- ilmenite NiTiO3: PET-OMat-S (machine-learned potential) mean atomic volume 10.4 Å^3/atom [experiment: volume = 10.08 Å³/atom (diffraction)]
- InAl2P3 (P3m1): PET-OMat-S (machine-learned potential) mean atomic volume 22.6 Å^3/atom
- monoclinic ordered Hf0.5Ti0.5O2 (C2/m): PBEsol mean atomic volume 12.6 Å^3/atom
- ilmenite-type LiNbO3 (R-3): PBEsol mean atomic volume 11.1 Å^3/atom [experiment: volume = 11.26 Å³/atom (diffraction)]
- trigonal Mn2P2As3Cl3 (P31m): rev-vdW-DF2 mean atomic volume 21.1 Å^3/atom
- orthorhombic Ta2NbP3 (Amm2): PBEsol mean atomic volume 15.5 Å^3/atom
- CeRhAs (Pnma): PET-OMat-S+D3(BJ) (machine-learned potential) mean atomic volume 19.1 Å^3/atom [experiment: volume = 19.92 Å³/atom (diffraction)]
- monoclinic Sb2SeTe2 (Cm): rev-vdW-DF2 mean atomic volume 30.8 Å^3/atom [experiment: Sb2SeTe2 (R-3m): volume = 30.32 Å³/atom (302 K, diffraction)]